DFT results

r²SCAN+D3(BJ)-ATM gives C3H12AlN (space group R3m) (at 3 GPa) (remark: doubtful) a mh* (harmonic average over directions) of 2.280 m_e.

r2SCAN gives tetragonal NaPoRb (space group P4/nmm) (remark: doubtful) a mh* (harmonic average over directions) of 0.968 m_e.

PBEsol predicts that orthorhombic Ag₂GeHgSe₄ (space group Pmn2₁) has a 589 nm reflectivity of 33.27 %, a refractive index at a wavelength of 589 nm of 3.358, an extinction coefficient at 589 nm of 1.065, a refractive index at a wavelength of 193 nm of 1.768 and an extinction coefficient at 193 nm of 1.964.

HSE06 gives tetragonal indium gold antimonide (InAu₂Sb) (space group P4/mmm) an electronic DOS in a window of about ±0.2 eV centered on the Fermi energy of 0.328 states/eV per atom and a Fermi velocity averaged over the Fermi surface of 12.15 10⁵ m/s.

PBEsol gives tetragonal tungsten niobium germanide (W₂NbGe₂) (space group P4/mbm) a lowest zone-centre optic mode frequency (negative when imaginary) of -38.15 cm⁻¹.

PET-OMat-S (machine-learned potential) predicts that rhombohedral titanium vanadium nickel silicide (TiV₂NiSi₂) (space group R3̄m) has a bulk modulus K of 125 GPa.

rev-vdW-DF2 predicts that monoclinic Ag₃Pd₅ intermetallic (space group C2/m) (C2/m site ordering, fraction of unlike pairs = 54%) (remark: doubtful: the average over energy may be far from the value at the Fermi level itself, and can even change the other way) has an electronic DOS in a window of about ±0.2 eV centered on the Fermi energy of 0.903 states/eV per atom.

WC predicts that trirutile Cr₂O₆Te (ferromagnetic configuration) has a maximum atom-resolved spin moment of 2.352 μ_B. As measured, Cr2O6Te (P42/mnm) has an ordered moment of 2.45 μB (powder, for Cr, 4.2 K, neutron diffraction).

PBEsol gives hexagonal Mg₂CuAl intermetallic (space group P6₃/mmc) a volume of 17.3 Å3/atom.

SOGGA predicts that TaMoNiAl (space group F-43m) has an electronic DOS in a window of about ±0.2 eV centered on the Fermi energy of 0.499 states/eV per atom, a Fermi velocity averaged over the Fermi surface of 2.409 10⁵ m/s, a Hill shear modulus of 75.68 GPa, an isotropic Young's modulus in the Voigt–Reuss–Hill (VRH) scheme of 202.0 GPa, an elastic tensor component C11 of 297.3 GPa and an elastic tensor component C12 of 156.5 GPa.

MACE-MPA-0 (machine-learned potential) predicts that tetragonal Ni₉PdSn₂ intermetallic (space group P4/mmm) (remark: without LO-TO splitting) has a highest optical phonon frequency at Γ of 240 cm⁻¹.

r²SCAN+SOC gives cubic Pd₇Pb intermetallic (space group Fm3̄m) (external pressure of 4 GPa) a volume of 15.5 Å3/atom.

SCAN gives trigonal niobium cobalt nickel silicide (Nb₃Co₂NiSi₃) (space group P3m1) (+2% [0001] uniaxial strain) a volume of 15.2 Å3/atom.

HSE06 gives tetragonal Ag₃K₂LiO₈V₂ (space group P4̄) (+2% equibiaxial strain in (001)) a calculated band gap Eg of 3.04 eV.

optB86b-vdW predicts that MgZrRhIn (space group F-43m) has an electron effective mass m* of 0.72 m_e.

r2SCAN predicts that SrMoS3 (space group Pm-3m) (at 3 GPa) has a volume of 20.8 Å3/atom.